DFT results

With BLYP, we obtain for MgAg2SiS4 (Fmm2) (remark: doubtful) a hole eff. mass (directional harmonic avg.) of 1.105 m₀. Calculations on the (110) surface of Hf2VC3 (I4/mmm) (9.0 Å film) with SCAN+rVV10 (remark: doubtful: it includes the strain energy of another functional's geometry) yield a surface formation energy of 1.65 J/m². With hybrid DFT (HSE06), we obtain for neutral Tl_Br in trigonal TlCdAsBr₆ (P312, #149) (27-atom simulation cell, with respect to the elemental phases) (remark: doubtful: it includes the strain energy of another functional's geometry) a ΔEf of 1.58 eV. Calculations on neutral V_Zn in tetragonal Zr₂AuZn (P4/mmm, #123) (supercell of 32 atoms) with DFT (r2SCAN) yield a DOS within ~0.4 eV of EF of 0.951 states/eV per atom. Calculations on Pt_Mg in antifluorite dimagnesium silicide (1/16 substitution) with AM05 (remark: doubtful: it includes the strain energy of another functional's geometry) yield an energy of substitution of -0.10 eV. Calculations on monoclinic Co₂Cu₂In₂BiSb (Pm, #6) with vdW-DF3-opt2 yield a V/N of 17.2 A^3/atom. With DFT (r2SCAN), we obtain for neutral V_Ti (site 3 of 4) in monoclinic Ti₅Nb₃C₄ (Cm, #8) (supercell of 24 atoms) a DOS within ~0.4 eV of EF of 0.521 states/eV per atom. With DFT (PBEsol), we obtain for the (11-20) surface of GaBN2 (P3m1) (5.7 Å film) an electron affinity of 3.28 eV. With DFT (r2SCAN), we obtain for Bi substituting for Te (site 2 of 3) in In4HgTe3 (P2/c) (1 in 12) an energy of substitution of 0.88 eV. With HSEsol, we obtain for neutral V_Ni (next to 6 Fe, 4 Ni and 2 Si) in monoclinic Fe₅Ni₆Si (C2/m, #12) (supercell of 24 atoms) a DOS within ~0.4 eV of EF of 0.342 states/eV per atom, a spin polarization near EF of -34.99 %, a net μ_spin per cell of 37.2 Bohr magnetons and a largest atomic spin magnetic moment of 3.276 Bohr magnetons. Calculations on Ta_W in monoclinic WAl₅ (C2/c, #15) (1/6 substitution) with SevenNet-0 (machine-learned potential) yield an energy of substitution of -0.24 eV. Calculations on Zr6C3O2 (C2/m) with SCAN+rVV10 (remark: doubtful: it includes the strain energy of another functional's geometry) yield an E_f of -1.76 eV per atom. Calculations on Hf2CoNi6 (C2/m) with optPBE-vdW (remark: doubtful: it includes the strain energy of another functional's geometry) yield an E_f of -0.43 eV per atom. With MS1, we obtain for the (110) facet of tetragonal magnesium carbodiimide (MgCN₂) (I4̄2d, #122) (film thickness 12.6 Å) (remark: doubtful: the cells may differ in a second way, such as a distortion that only some of them made, so their differences needn't come from the stated change) an electron affinity of 1.87 eV. As measured, PtGeSe (Pca21) has a volume of 18.24 Å³/atom (diffraction). With PET-OMat-S (machine-learned potential), we obtain for PtGeSe (Pca21) a V/N of 19.0 A^3/atom. Calculations on Ti substituting for Hf in HfIrAl5 (P4/mmm) (1 in 4) with DFT (r2SCAN) yield an energy of substitution of 0.18 eV. Calculations on Fe substituting for Rh in YbRh2Si2 (I4/mmm) (1 in 10) with r²SCAN+rVV10 (remark: doubtful) yield a DOS within ~0.4 eV of EF of 2.261 states/eV per atom. Calculations on Bi_Te (site 1 of 2) in orthorhombic BaIn₂Te₄ (Cccm, #66) (1/16 substitution) with r²SCAN+D3(BJ)-ATM yield a net μ_spin per cell of 1 Bohr magnetons and a largest atomic spin magnetic moment of 0.396 Bohr magnetons. Calculations on monoclinic MgZr₃Ir₂NiAlGa (Pm, #6) with HISS yield a computed band gap Eg of 0.00 eV. With PBEsol+DMFT, we obtain for trigonal LaCrP₂O₈ (P3̄, #147) a largest screened d-shell local moment in the paramagnetic phase of 2.944 Bohr magnetons and a highest instantaneous on-site magnetic moment of the d electrons of 3.075 Bohr magnetons. Calculations on monoclinic silver metaborate (AgBO₂) (C2/c, #15) with rev-vdW-DF2 yield a conduction-band effective mass of 0.70 m₀. Experimentally, NbB (Cmcm) has a work function of 3.61 eV (298 K). Calculations on a CrB-type niobium monoboride(100) slab (film thickness 8.2 Å) with hybrid DFT (HSE06) yield a vacuum work function of 3.91 eV. With hybrid DFT (HSE06), we obtain for a tetragonal Ca₄In₂O(001) slab (I4₁/amd, #141) (film thickness 20.5 Å) a DOS within ~0.2 eV of EF of 0.483 states/eV per atom. With DFT (LDA), we obtain for a tetragonal Mg₅La₄Y(110) slab (P4/mmm, #123) (film thickness 11.0 Å) a vacuum work function of 3.31 eV.